DFT results

When a sheet of MoS2 is calculated with GGA-PBEsol, the effective mass of electrons is 0.45 m₀. We ran PBE+D3(BJ) on rock-salt potassium chloride and found that its volume per atom is 30.4 Å³ per atom. In the lab, it shows a volume of 30.94 Å³/atom (diffraction). When a 2D slab of BiSb5Se3Te6 (uniaxial ε = -1.5% along the shortest lattice translation) is calculated with GGA-PBEsol, the in-plane transverse strain is 0.354 %. When Tl2LaLuS4 in C2/m is calculated with GGA-PBE, the m_h* (harmonic average over directions) is 0.410 m₀. When Ba2SnTiO6 in P4/mmm is calculated with rigid-ion Morse (force field), the wavenumber of the lowest-lying optical phonon at the Brillouin zone centre (negative if imaginary) is 108.4 cm⁻¹. When Zr3SnS2Se6 in Pm, No. 6 is calculated with PET-MAD-S 1.6+D3(BJ) (machine-learned potential), the K_0 is 34 GPa. We ran LDA+U on rubidium manganese bromide in P63/mmc, No. 194 (ferromagnetic (0001) sheets with alternating magnetization) and found that its magnetic moment per atom is 0.00 μ_B/atom. When NiAs-type manganese selenide is calculated with PET-OMat-S (machine-learned potential) (remark: without LO-TO splitting), the highest Γ-point phonon frequency is 185 cm⁻¹.